First-principles data

| formula | space group | method | remark | result | experiment |
|---|---|---|---|---|---|
| Pt4Mg3In5 | P-43m | HSE06 | - | largest normal-mode wavenumber at the simulation cell's Brillouin-zone center 232.6 1/cm | - |
| NaNbO3 | R3c | GGA-PBEsol | - | largest normal-mode wavenumber at the simulation cell's Brillouin-zone center 903.2 1/cm | - |
| orthorhombic Mn2GaSi | Immm | MACE-MPA-0 (machine-learned potential) | - | largest normal-mode wavenumber at the simulation cell's Brillouin-zone center 276.7 1/cm | - |
| monoclinic MgCd3HgSeTe4 | Cm | HSE06 | - | largest normal-mode wavenumber at the simulation cell's Brillouin-zone center 254.3 1/cm; enthalpy of mixing ΔH_mix from the Imm2 end members Cd4HgSeTe4 and Mg4HgSeTe4 5.258 meV/atom | - |
| cubic In4Bi3Sb | P-43m | HSE06 | - | largest normal-mode wavenumber at the simulation cell's Brillouin-zone center 161.7 1/cm; enthalpy of mixing ΔH_mix from the F-43m end members InSb and InBi 3.768 meV/atom | - |
| zinc-blende beryllium telluride | - | r²SCAN | - | largest normal-mode wavenumber at the simulation cell's Brillouin-zone center 537.2 1/cm | - |
| hexagonal BaGaSi | P-6m2 | rev-vdW-DF2 | doubtful: the pseudopotential, basis or grid may have caused an error | largest normal-mode wavenumber at the simulation cell's Brillouin-zone center 314.2 1/cm | - |
| monoclinic SrH4O2BrCl | Cm | vdW-DF-C09 | - | largest normal-mode wavenumber at the simulation cell's Brillouin-zone center 3351 1/cm | - |
| tetragonal CaPbF4 | P4/mmm | LDA | - | largest normal-mode wavenumber at the simulation cell's Brillouin-zone center 378.5 1/cm; enthalpy of mixing ΔH_mix from the Fm-3m end members CaF2 and PbF2 20.57 meV/atom | - |
| Cs3KCu3Ag | Pmm2 | r²SCAN | - | largest normal-mode wavenumber at the simulation cell's Brillouin-zone center 230.6 1/cm; enthalpy of mixing ΔH_mix from the Pmm2 end members Cs4Cu3Ag and K4Cu3Ag 8.498 meV/atom | - |
| scheelite-type yttrium orthovanadate | - | r²SCAN | - | largest normal-mode wavenumber at the simulation cell's Brillouin-zone center 847.4 1/cm | - |
| SrCa3As2 | Immm | GGA-PBEsol | - | largest normal-mode wavenumber at the simulation cell's Brillouin-zone center 224.6 1/cm; enthalpy of mixing ΔH_mix from the I4/mmm end members Sr2As and Ca2As 50.32 meV/atom | - |
| tetragonal Zn2Co2N | P4/mmm | MACE-MPA-0 (machine-learned potential) | - | largest normal-mode wavenumber at the simulation cell's Brillouin-zone center 523.6 1/cm | - |
| tetragonal Y2TaVO8 | I-4m2 | GGA-PBEsol | - | largest normal-mode wavenumber at the simulation cell's Brillouin-zone center 926.6 1/cm; enthalpy of mixing ΔH_mix from the I41/amd end members YVO4 and YTaO4 2.167 meV/atom; mh* (harmonic average over directions) 7.361 m_e; G_Hill 46.30 GPa; Young's modulus E in the Hill approximation 125.0 GPa; Poisson's ratio (Voigt–Reuss–Hill average) 0.350 | - |
| LaFe2Ge | R-3m | PET-OMat-S (machine-learned potential) | - | largest normal-mode wavenumber at the simulation cell's Brillouin-zone center 292.9 1/cm | - |
| orthorhombic Ba2SrCaO8 | Immm | GGA-PBEsol | - | largest normal-mode wavenumber at the simulation cell's Brillouin-zone center 931.4 1/cm | - |
| Rb2KNa3F6 | C2 | HSE06 | - | largest normal-mode wavenumber at the simulation cell's Brillouin-zone center 354.3 1/cm | - |
| Ge3N4 | I-43d | GGA-PBEsol | - | largest normal-mode wavenumber at the simulation cell's Brillouin-zone center 834.4 1/cm | - |
| cubic Ru (ruthenium) | Fm-3m | GGA-PBEsol | - | largest normal-mode wavenumber at the simulation cell's Brillouin-zone center 155.8 1/cm; Poisson's ratio (Voigt–Reuss–Hill average) 0.259; longitudinal acoustic velocity (polycrystalline average) 6.962 km s⁻¹; aggregate shear-wave velocity VS 3.973 km s⁻¹; θD from elastic constants 553.9 K | Ru (P63/mmc): longitudinal speed of sound = 6.534 km/s (298 K), transverse speed of sound = 3.93 km/s (single crystal, 295 K), Debye temperature = 600 K (0 K); Ru (hcp, P63/mmc): Poisson's ratio = 0.25 |
| monoclinic Sr4BrCl7 | Pm | HSE06 | - | largest normal-mode wavenumber at the simulation cell's Brillouin-zone center 207.5 1/cm; enthalpy of mixing ΔH_mix from the Pnma end members SrBr2 and SrCl2 4.406 meV/atom | - |
| BeCdSeTe | Cc | GGA-PBEsol | - | largest normal-mode wavenumber at the simulation cell's Brillouin-zone center 487.5 1/cm; enthalpy of mixing ΔH_mix from the I-42d end members Be2SeTe and Cd2SeTe 18.67 meV/atom | - |
| CaTe | F-43m | GGA-PBEsol | - | largest normal-mode wavenumber at the simulation cell's Brillouin-zone center 200.6 1/cm | - |
| rhombohedral CsBaBr3 | R-3c | r²SCAN | - | largest normal-mode wavenumber at the simulation cell's Brillouin-zone center 142.9 1/cm | - |
| triclinic Al2Si2S3O3 | P1 | HSE06 | - | largest normal-mode wavenumber at the simulation cell's Brillouin-zone center 878.5 1/cm | - |